At the HSE06+D3(BJ) level, Ga2NP [No. 115] shows a calculated direct gap Eg,dir of 0.333 eV.

According to HSE06 hybrid DFT, Ge2STe [Cm] has a calculated direct gap Eg,dir of 0.835 eV.

At the HSE06 hybrid DFT level, a 2D slab of Cs2S (cesium sulfide) shows a calculated direct gap Eg,dir of 2.346 eV.

At the GW (G0W0 from PBE) level, MgZnO2 [No. 123] (+2% uniaxial strain along [100]) shows a calculated direct gap Eg,dir of 4.768 eV. When MgZnO2 (alloy, P63mc) is measured, the band gap is 4.5 eV (film).

At the DFT (PBE) level, InYO3 [No. 156] shows a calculated direct gap Eg,dir of 1.750 eV.

According to DFT (PBEsol), YAlO3 (yttrium orthoaluminate) [No. 167] (-2.4% uniaxial strain along [0001]) has a calculated direct gap Eg,dir of 4.925 eV.

According to DFT (PBE), InGa5P3As3 [No. 6] (-4.5% uniaxial strain along [100]) has a calculated direct gap Eg,dir of 0.758 eV.

At the DFT-LDA level, YSc2GaN4 [C2/m] (on the lattice of YSc2InN4) shows a calculated direct gap Eg,dir of 1.019 eV.